Calculated properties

Within r2SCAN+D4, magnesium telluride (MgTe) (R3m) is found to have a cell volume per atom of 33.4 A^3/atom. When MgTe (P63mc) is measured, the volume is 32.42 Å³/atom (diffraction).
CaPd2Sn (P4/mmm) was studied in HSE06, where its cell volume per atom equals 19.2 A^3/atom.
Within PBEsol, Ba4Sn2SeS7 (P1) is found to have a cell volume per atom of 29.3 A^3/atom.
Within r2SCAN, Mo7Rh (P4/mmm) is found to have a cell volume per atom of 15.5 A^3/atom.